r²SCAN run on orthorhombic La₉Ni₅O₁₉ (Imma, #74) finished: calculated band gap = 0.00 eV
HSE06 run on alpha-SrCr₂O₄ finished: calculated band gap = 4.54 eV
HSE06 run on orthorhombic In₂SnSe₄ (Pnma, #62) finished: calculated band gap = 1.07 eV
HSE06 run on rhombohedral ordered GeTe₀.₇₅Se₀.₂₅ (R3m, #160) finished: calculated band gap = 0.49 eV
HSE06 run on NaLaMgWO6 (C2/m) finished: calculated band gap = 4.63 eV
HSE06+D3 run on BaPb7Ti12O32 (Cm) finished: calculated band gap = 2.94 eV
HSE06 run on hexagonal vanadium monosulfide (P6₃/mmc, #194) finished: calculated band gap = 2.67 eV
r²SCAN run on Hf6MnRu5 (Immm) finished: calculated band gap = 0.00 eV
r2SCAN+rVV10 run on Pr2TeS (R3m) (remark: 4f levels left out) finished: calculated band gap = 0.00 eV
HSE06 run on orthorhombic NaTbCdTe₃ (Cmcm, #63) (remark: 4f levels left out) finished: calculated band gap = 2.06 eV
HSEsol run on ZrNbO4F (P2221) finished: calculated band gap = 4.75 eV
HSEsol run on TiSn24Ge7O40 (P1) finished: calculated band gap = 2.19 eV
HSE06 run on orthorhombic BaIn₂Te₂S₂ (Cccm, #66) finished: calculated band gap = 2.51 eV
DD-RSH-CAM with spin-orbit coupling run on wolframite indium tantalate (P2/c, #13) finished: calculated band gap = 6.50 eV
r²SCAN run on Nb3CP (Cmcm) finished: calculated band gap = 0.00 eV
DD-r2SCANH with spin-orbit coupling run on RbYO2 (R-3m) finished: calculated band gap = 6.53 eV
HSE06 run on orthorhombic Na₃CuI₄ (Pmn2₁, #31) finished: calculated band gap = 3.75 eV
HSE06 run on monoclinic Li₂PdO₃ (C2/m, #12) finished: calculated band gap = 3.20 eV; vs measured: band gap = 2.29 eV (UV-vis diffuse reflectance)
r²SCAN run on orthorhombic Mn₂Co₃Al (Cmmm, #65) finished: calculated band gap = 0.00 eV
HSE06 run on tetragonal ordered ZnSe₀.₂₅S₀.₇₅ (I4̄2m, #121) finished: calculated band gap = 3.00 eV
HSE06 run on monoclinic BiP₅ (P2₁/m, #11) finished: calculated band gap = 0.00 eV
r²SCAN run on orthorhombic W₅Mo (Cmmm, #65) finished: calculated band gap = 0.00 eV
HSE06 run on cubic AcAs (Fm3̄m, #225) finished: calculated band gap = 0.42 eV
HSE06 run on GdBiS3 (Pnma) finished: calculated band gap = 2.44 eV
HSE06 run on BaSrGdBiO6 (P21) finished: calculated band gap = 3.62 eV
HSE06 run on monoclinic potassium digermanate (Cc, #9) finished: calculated band gap = 4.88 eV
an optimally tuned hybrid with spin-orbit coupling run on chalcopyrite AgGaSe2 (I-42d) finished: calculated band gap = 1.66 eV; vs measured: band gap = 1.8 eV
HSEsol run on triclinic K₇Ca₈Bi₈CuCl₄₈ (P1, #1) finished: calculated band gap = 4.11 eV
HSE06 run on orthorhombic Rb₅As₂Br₂ (Cmce, #64) finished: calculated band gap = 0.64 eV
HSE06 run on monoclinic AgSi₁₅C₁₆ (Cm, #8) finished: calculated band gap = 1.17 eV
HSE06 run on tetragonal cadmium diarsenide (I4₁22, #98) finished: calculated band gap = 0.92 eV; vs measured: band gap = 1.0 eV (298 K)
B3LYP run on CaZn15Be16Se32 (I-4) finished: calculated band gap = 3.68 eV